DFT results

Task: estimate the PET-MAD-S 1.6 (machine-learned potential) result for Y4SeS4 [C2/m].
Answer: formation energy from the elements -2.33 eV atom⁻¹

Experimentally, MnSe (Fm-3m) has a refractive index of 3.12 (at 589 nm).
Q: What does r2SCAN+rVV10 give for manganese selenide [P-3m1, #164]?
A: The E_onset (α = 10 μm⁻¹) is 2.473 eV, the R(589 nm) is 26.02 %, the RI at 589 nm is 3.074, the absorption index k at 589 nm is 0.150, the RI at 193 nm is 2.318 and the absorption index k at 193 nm is 1.606.

Q: What does MACE-MPA-0 (machine-learned potential) give for SrRhCuGe2 [I-4m2]?
A: The elastic stiffness coefficient c44 is 41.79 GPa, the ν_VRH is 0.291, the polycrystalline longitudinal elastic wave velocity v_l is 4.026 km/s, the polycrystalline transverse sound velocity is 2.186 km/s and the Debye characteristic temperature from elastic data is 270.9 K.

Task: estimate the r2SCAN+D3(BJ) result for HfS2Br2 [C2/m] (+4.5% biaxial strain in the (001) plane, other dimensions held) (remark: doubtful: two programs disagree under rev-vdW-DF2).
Answer: strain energy 29.29 meV atom⁻¹

Task: estimate the DFT (PBEsol) result for corundum-type Ti2O3 [R-3c] (+3% uniaxial strain along [1-100]).
Answer: density of states within about 0.2 eV of the Fermi energy 0.542 states/eV per atom, strain energy 6.191 meV atom⁻¹ and uniaxial stress (tension positive) 6.949 GPa

Q: What does vdW-DF give for Ga7P2As2Sb3 [R3m] (remark: doubtful: it includes the strain energy of another functional's geometry)?
A: The formation energy from the elements is -0.21 eV atom⁻¹.

Task: estimate the r2SCAN meta-GGA result for GaVSe4 [P-1, #2] (remark: doubtful: this method may have relaxed the cell to another structure than the given one).
Answer: net magnetic moment μ 0.17 μB/atom

Task: estimate the DFT (PBEsol) result for TaCoGe [P4_222, #93].
Answer: cell volume per atom 15.7 A^3/atom

Task: estimate the DFT-LDA result for Na2LiMnH6 [P-3m1, #164].
Answer: polycrystalline shear modulus in the Voigt-Reuss-Hill approximation 13.37 GPa, Hill Young's modulus E_H 33.01 GPa, elastic stiffness coefficient c11 51.72 GPa, elastic stiffness coefficient c12 12.69 GPa, elastic stiffness coefficient c13 -2.84 GPa and elastic stiffness coefficient c33 68.86 GPa

Q: What does MACE-MPA-0 (machine-learned potential) give for ZrMn2Cd3 [P4/mmm, #123] (remark: doubtful: it relaxed to a cell whose proportions differ from the given one's by over 8%)?
A: The polycrystalline shear modulus in the Voigt-Reuss-Hill approximation is 29.69 GPa, the Hill Young's modulus E_H is 79.12 GPa, the highest zone-center phonon frequency of the computed cell is 183.1 1/cm, the ν_VRH is 0.333, the polycrystalline longitudinal elastic wave velocity v_l is 3.902 km/s and the polycrystalline transverse sound velocity is 1.954 km/s.

Task: estimate the r2SCAN meta-GGA result for Sc6Ru3Au2 [Immm].
Answer: cell volume per atom 18.5 A^3/atom

In experiments on MoFe2B4 (Immm), the volume is 8.47 Å³/atom (diffraction).
Task: estimate the MACE-MPA-0 (machine-learned potential) result for MoFe2B4 [Immm, #71].
Answer: cell volume per atom 8.2 A^3/atom

Q: What does DFT (PBEsol) give for NbMoRuCo3 [R3m, #160]?
A: The net magnetic moment μ is 0.17 μB/atom.

Q: What does rev-vdW-DF2 give for KInBiH [P3m1, #156]?
A: The formation energy from the elements is -0.23 eV atom⁻¹.

Q: What does HSE06 hybrid DFT give for CrTi5ZrN7 [R3m, #160]?
A: The largest on-site spin moment is 2.412 μB.

In experiments on Ni (fcc, Fm-3m), the ordered moment is 0.6 μB (for Ni, 0 K, neutron diffraction).
Q: What does HSE06 hybrid DFT give for nickel [R-3m, #166]?
A: The density of states within about 0.2 eV of the Fermi energy is 0.313 states/eV per atom, the spin polarisation in the vicinity of the Fermi level is -33.13 % and the largest on-site spin moment is 1.040 μB.